Simulation summary

compound & symmetry & system & functional & remark & result & measured \\
\hline
Zr2N2S & P-3m1 & - & r2SCAN & - & volume 14.6 A^3/atom & volume = 14.43 Å³/atom (diffraction) \\
hexagonal Sc3Ru2IrAl3 & P-62m, #189 & (10-10) face, 17.6 Å film & N12 & doubtful: it includes the strain energy of another functional's geometry & surface formation energy 1.90 J/m2 & - \\